We ran GGA-PBEsol on barium cobalt uranium oxide (Ba2CoUO6) (No. 225) (remark: doubtful) and found that its electronic density of states near the Fermi level (within about 0.2 eV) is 0.556 states/eV per atom and its spin polarization near E_F is -97.44 %.
We ran r2SCAN+D3(BJ) on niobium tungsten molybdenum selenide (NbWMoSe6) (No. 8) (ε_biax = -3% in the (010) plane, all other strains zero) and found that its electronic density of states near the Fermi level (within about 0.2 eV) is 0.398 states/eV per atom, its E_strain is 17.01 meV per atom and its average in-plane normal stress (+ tensile, − compressive) is -4.740 GPa.
When CmO2 (No. 225) is calculated with PBEsol+U (remark: doubtful), the electronic density of states near the Fermi level (within about 0.2 eV) is 0.612 states/eV per atom, the average v_F is 2.239 10⁵ m/s and the spin polarization near E_F is 100 %.
When manganese(IV) oxide (MnO2) (No. 58) (+0.5% isotropic strain within the (001) plane) is calculated with GGA-PBEsol, the electronic density of states near the Fermi level (within about 0.2 eV) is 0.250 states/eV per atom, the largest single-site spin moment (m_max) is 2.425 μB, the E_strain is 0.520 meV per atom and the average in-plane normal stress (+ tensile, − compressive) is 2.185 GPa. As measured, unstrained MnO2 (P42/mnm) has an ordered moment of 2.34 μB (for Mn).
When the Zr-Pd-Ga compound ZrPd2Ga (No. 194) is calculated with TPSS, the electronic density of states near the Fermi level (within about 0.2 eV) is 0.608 states/eV per atom.
When palladium platinum carbide (Pd2PtC2) (No. 5) (-3% isotropic strain within the (010) plane) is calculated with r²SCAN, the electronic density of states near the Fermi level (within about 0.2 eV) is 0.393 states/eV per atom, the E_strain is 13.05 meV per atom and the average in-plane normal stress (+ tensile, − compressive) is -6.040 GPa.
When MnRu2PtNi4 (P4/mmm) (on the lattice of MnCo2PtNi4) is calculated with PBEsol+SOC, the electronic density of states near the Fermi level (within about 0.2 eV) is 1.355 states/eV per atom, the largest single-site spin moment (m_max) is 2.145 μB and the maximum on-site orbital magnetic moment (absolute value) is 0.034 μB.
We ran HISS on the Pt-Ni compound Pt5Ni2 (No. 139) (remark: doubtful: the run may have ended in a false, metastable or unconverged electronic or spin state) and found that its electronic density of states near the Fermi level (within about 0.2 eV) is 0.463 states/eV per atom, its spin polarization near E_F is -47.19 % and its largest single-site spin moment (m_max) is 1.077 μB.
When the Cu-In compound CuIn5 (No. 123) (-1.5% isotropic strain within the (100) plane) is calculated with r2SCAN+D3(BJ)-ATM, the electronic density of states near the Fermi level (within about 0.2 eV) is 0.433 states/eV per atom, the E_strain is 1.748 meV per atom and the average in-plane normal stress (+ tensile, − compressive) is -0.790 GPa.
When ordered ZnS0.5Se0.25Te0.25 (No. 160) is calculated with AM05, the electronic density of states near the Fermi level (within about 0.2 eV) is 0.164 states/eV per atom.
When the Fe-Co-Zn compound FeCo3Zn4 (No. 123) (lattice fixed to that of FeCo3Al4) is calculated with r²SCAN, the electronic density of states near the Fermi level (within about 0.2 eV) is 0.958 states/eV per atom, the spin polarization near E_F is -58.71 % and the largest single-site spin moment (m_max) is 2.702 μB.
When manganese aluminum (MnAl) (No. 221) (+0.8% isotropic strain within the (001) plane) is calculated with r²SCAN, the electronic density of states near the Fermi level (within about 0.2 eV) is 0.513 states/eV per atom, the average v_F is 5.581 10⁵ m/s, the spin polarization near E_F is -39.55 % and the largest single-site spin moment (m_max) is 3.346 μB. In experiments on unstrained MnAl (τ, P4/mmm), the ordered moment is 1.94 μB (for Mn).
When TaMo2 (Fd-3m) (on the lattice of TaCr2) is calculated with r²SCAN, the electronic density of states near the Fermi level (within about 0.2 eV) is 1.069 states/eV per atom, the G_VRH is 74.08 GPa, the isotropic Young's modulus in the Voigt–Reuss–Hill (VRH) scheme is 212.2 GPa, the elastic stiffness c11 is 593.9 GPa, the elastic stiffness c12 is 489.6 GPa and the elastic stiffness c44 is 93.76 GPa.
When Ga2GeO (No. 122) (lattice fixed to that of Al2GeO) is calculated with r²SCAN (remark: doubtful: the average over energy may be far from the value at the Fermi level itself, and can even change the other way), the electronic density of states near the Fermi level (within about 0.2 eV) is 0.041 states/eV per atom.
When niobium chromium aluminum silicide (Nb3CrAl2Si2) (No. 156) is calculated with r²SCAN, the electronic density of states near the Fermi level (within about 0.2 eV) is 0.599 states/eV per atom, the G_VRH is 59.47 GPa, the isotropic Young's modulus in the Voigt–Reuss–Hill (VRH) scheme is 155.8 GPa, the elastic stiffness c11 is 172.9 GPa, the elastic stiffness c12 is 99.55 GPa and the elastic stiffness c13 is 125.3 GPa.
When elemental rhodium (Rh) (No. 166) is calculated with r²SCAN, the electronic density of states near the Fermi level (within about 0.2 eV) is 1.489 states/eV per atom and the average v_F is 4.101 10⁵ m/s.